Calculated properties

CaNi4Zn [P-6m2] was studied in r²SCAN, where its volume equals 13.9 Å³ per atom. Within r²SCAN, monoclinic AuZn13 [C2/m] is found to have a reflectance (450 nm) of 81 %, a reflectance (550 nm) of 79 %, a reflectance (633 nm) of 77 % and a reflectance (650 nm) of 77 %. tetragonal MgVIr2 [P4/mmm] was studied in r²SCAN, where its absorption of a small sphere in water (400 to 700 nm) equals 11 μm²/μm³ and its absorption of a small sphere in water (700 to 1350 nm) equals 4.3 μm²/μm³. triclinic CsGaUO2(PO4)2 [P-1] was studied in r²SCAN, where its electrons per atom (filled shells, U 6d) equals 1.7, its band centre from the valence band top (filled shells, U 6d) equals -3.27 eV, its electrons per atom (filled shells, U 5f) equals 2.6, its band centre from the valence band top (filled shells, U 5f) equals -1.51 eV, its electrons per atom (filled shells, P 3p) equals 1.0 and its band centre from the valence band top (filled shells, P 3p) equals -5.03 eV. tetragonal Mg2Pt9Ga [P4/mmm] was studied in r²SCAN, where its calculated band gap equals 0.00 eV. orthorhombic SrNiCu3 [Cmcm] was studied in r²SCAN, where its permittivity at 633 nm (ε1) equals -7.0 and its permittivity at 633 nm (ε2) equals 15. Within r2SCAN+rVV10, triclinic C28H34CdN6O10 [P-1] is found to have an elastic constant (C44) of 12.4 GPa, an elastic constant (C55) of 5.5 GPa, an elastic constant (C66) of 13.2 GPa, an elastic constant (C14) of 1.0 GPa, an elastic constant (C15) of 0.3 GPa and an elastic constant (C16) of 5.0 GPa. monoclinic YCl4 [C2/m] was studied in r2SCAN+rVV10, where its calculated band gap equals 3.26 eV. hexagonal DyAl3C3 [P6_3/mmc] was studied in r²SCAN, where its electron density of states mass equals 0.81 m_e, its effective density of conduction states at 300 K equals 1.8e+19 per cm³, its distance to the next conduction band equals 0.17 eV, its hole mass equals 0.35 m_e, its hole density of states mass equals 0.51 m_e and its effective density of valence states at 300 K equals 9.1e+18 per cm³. Within HSE06, rhombohedral Pb4Bi2S7 [R-3m] is found to have a calculated least direct gap of 1.01 eV, a calculated band gap with spin-orbit coupling of 0.49 eV and a calculated least direct gap with spin-orbit coupling of 0.49 eV. half-Heusler LiCdAs [F-43m] was studied in HSE06, where its calculated least direct gap equals 0.69 eV and its calculated band gap with spin-orbit coupling equals 0.60 eV. Within r2SCAN+rVV10, C12H14Br2CuN2 [P21/c] is found to have a mean Bader basin volume (N) of 12.3 Å³, a mean Bader basin volume (H) of 6.6 Å³, a mean Bader basin volume (Cu) of 12.2 Å³, a mean Bader basin volume (C) of 10.3 Å³ and a mean Bader basin volume (Br) of 36.0 Å³. tetragonal Cs2AgNbO4 [I-4] was studied in r²SCAN, where its volume equals 21.4 Å³ per atom. tetragonal TbAgTe2 [P-42_1m] was studied in r2SCAN+rVV10, where its mean Bader basin volume (Ag) equals 23.3 Å³, its mean Bader basin volume (Tb) equals 17.9 Å³ and its mean Bader basin volume (Te) equals 38.0 Å³. monoclinic Tl3Mg2USe6 [C2/m] was studied in r2SCAN+rVV10 shifted to the HSE06 gap, where its calculated onset above band gap equals 0.29 eV, its onset of direct absorption at 10 per μm equals 2.06 eV, its direct absorption at 589 nm equals 11 per μm and its efficiency of an ideal solar cell 0.5 μm thick by direct absorption equals 20.4 %. Within r²SCAN, monoclinic CaGe4O9 [C2] is found to have a bulk over shear modulus of 2.30, a longitudinal sound speed of 6.57 km/s, a transverse sound speed of 3.45 km/s, a mean sound speed of 3.86 km/s, a Debye temperature of 500 K and a minimum lattice thermal conductivity of 1.4 W/(m K). Within r²SCAN, tetragonal Mg3Ni [P4_2/mnm] is found to have a colour CIELAB (L*) of 81, a colour CIELAB (a*) of 1, a colour CIELAB (b*) of -6 and a colour CIELAB (C*) of 6. hexagonal Ta3AlB8 [P6/mmm] was studied in r²SCAN, where its nearest neighbours (B–B) equals 1.76 Å, its nearest neighbours (Al–B) equals 2.39 Å and its nearest neighbours (Ta–B) equals 2.40 Å. Within HSE06, rhombohedral Sr2NAt [R-3m] is found to have a calculated band gap of 2.45 eV. Within r2SCAN+rVV10, orthorhombic Cr2Te2BrCl [Pmm2] is found to have a quadrupole coupling size (Cl) of 17.9 MHz and a highest NQR line (Cl) of 9.45 MHz. Within r2SCAN+U, monoclinic CoNb2O6 [C2/m] is found to have a volume of 12.3 Å³ per atom. Measurements on CoNb2O6 (Pbcn) find a volume of 11.32 Å³/atom (diffraction). Within r2SCAN+rVV10, monoclinic ZrSeS2 [P2_1/m] is found to have a bulk modulus of 39 GPa. tetragonal CoNi4Pd3 [I4/mmm] was studied in r²SCAN, where its electrons per atom (filled shells, Co 3d) equals 7.6, its band centre from the Fermi level (filled shells, Co 3d) equals -3.05 eV, its electrons per atom (filled shells, Ni 3d) equals 8.8, its band centre from the Fermi level (filled shells, Ni 3d) equals -2.08 eV, its electrons per atom (filled shells, Pd 4d) equals 9.3 and its band centre from the Fermi level (filled shells, Pd 4d) equals -3.43 eV. Within HSE06, tetragonal ErMo(CN)8·4H2O [P4/nmm] (remark: 4f levels left out) is found to have a calculated band gap of 2.35 eV.